Calculated properties

rhombohedral CsClF₆ (No. 148), +1.6% biaxial strain in the (0001) plane / GGA-PBEsol / V/N: 18.2 Å^3/atom
tetragonal GeC (No. 136) / AM05 / V/N: 12.7 Å^3/atom
orthorhombic Ta₆Cd₃Ag (No. 38) / r2SCAN+SOC / V/N: 18.6 Å^3/atom
WCoPt (Imm2) / optB88-vdW / V/N: 13.9 Å^3/atom
trigonal VWCN (No. 156), +1.6% uniaxial strain along [11-20] / r2SCAN+SOC / V/N: 9.7 Å^3/atom
K3F2Br (Immm), +4.5% uniaxial strain along [100] / HSE / V/N: 26.5 Å^3/atom
hexagonal V₄InZnC₂ (No. 187) / MACE-MPA-0 (machine-learned potential) / V/N: 12.8 Å^3/atom
cubic Co₄Hf₃Ga (No. 229) / GGA-PBEsol / V/N: 14.2 Å^3/atom
orthorhombic Sc₃As₂S (No. 71), -1% biaxial strain in the (100) plane / DFT-LDA / V/N: 18.2 Å^3/atom
orthorhombic Ba₂Zn₄AlGaSn₂ (No. 38) / PET-OMat-S (machine-learned potential) / V/N: 24.7 Å^3/atom
trigonal Sr₃OSe₂ (No. 164) / HSE / V/N: 25.7 Å^3/atom
monoclinic CuAlSTe (No. 9), +3% biaxial strain in the (001) plane / PET-OMAD-S+D3(BJ) (machine-learned potential) / V/N: 21.7 Å^3/atom
monoclinic Mg₃GeC₂N₆ (No. 12) / PET-OMAD-S (machine-learned potential) / V/N: 11.7 Å^3/atom
rhombohedral Cd₂InN (No. 166) / HSE / V/N: 19.0 Å^3/atom
BaPbO3 (R3m) / GGA-PBEsol / V/N: 15.7 Å^3/atom; vs expt.: BaPbO3 (C2/m): volume 15.47 Å³/atom (diffraction)
rhombohedral Nb₃MoS₈ (No. 160), +3% biaxial strain in the (0001) plane / r2SCAN+D3(BJ) / V/N: 19.8 Å^3/atom